First-principles data

[HSEsol] Ga2O3 (R3m): calculated VBM–CBM gap = 3.69 eV; vs lab value: Ga2O3 (β, C2/m): band gap = 4.8 eV (298 K)
[DD-PBE0] rhombohedral Ba2LaNbO6 (R-3): calculated VBM–CBM gap = 5.18 eV
[DFT-HSE06] WHfSi2 (Imm2): calculated VBM–CBM gap = 0.00 eV
[DFT-HSE06] LaSc3S4 (Pm-3m): calculated VBM–CBM gap = 0.00 eV
[r2SCAN+rVV10] monoclinic SnPtS2Se2 (C2/m): calculated VBM–CBM gap = 0.54 eV
[optPBE-vdW] InGaO3 II: calculated VBM–CBM gap = 1.32 eV; vs lab value: InGaO3 (β-Ga2O3 type, C2/m): band gap = 3.3 eV (approximate)
[DFT-PBEsol] Sc2HfPt2 (P-3m1): calculated VBM–CBM gap = 0.00 eV
[DFT (LDA)] monoclinic In2STeSe (Cc): calculated VBM–CBM gap = 0.76 eV
[BLYP] monoclinic CsNaIn2Br4 (P2/m): calculated VBM–CBM gap = 1.99 eV
[DFT-r2SCAN] orthorhombic TaZrMo2P4 (Pmm2): calculated VBM–CBM gap = 0.00 eV
[DFT-r2SCAN] L10 VPt, -2% [001] uniaxial strain: calculated VBM–CBM gap = 0.00 eV
[DFT-HSE06] t-ZrO2: calculated VBM–CBM gap = 5.71 eV; vs lab value: band gap = 5.8 eV (tetragonal)
[optB88-vdW] rock-salt BaO (Fm-3m): calculated VBM–CBM gap = 2.08 eV; vs lab value: band gap = 3.95 eV
[DFT (LDA)] orthorhombic Mo4Cu3Pt (Fmm2): calculated VBM–CBM gap = 0.00 eV
[DSH] Ba2BiTaO6 (R-3), at 10 GPa: calculated VBM–CBM gap = 4.07 eV; vs lab value: Ba2BiTaO6 (R-3): band gap = 3.2 eV (film, 40 nm, optical absorption)
[PBE0] cubic Ba2LaSbO6 (Fm-3m), lattice fixed to that of Ba2HoSbO6: calculated VBM–CBM gap = 6.76 eV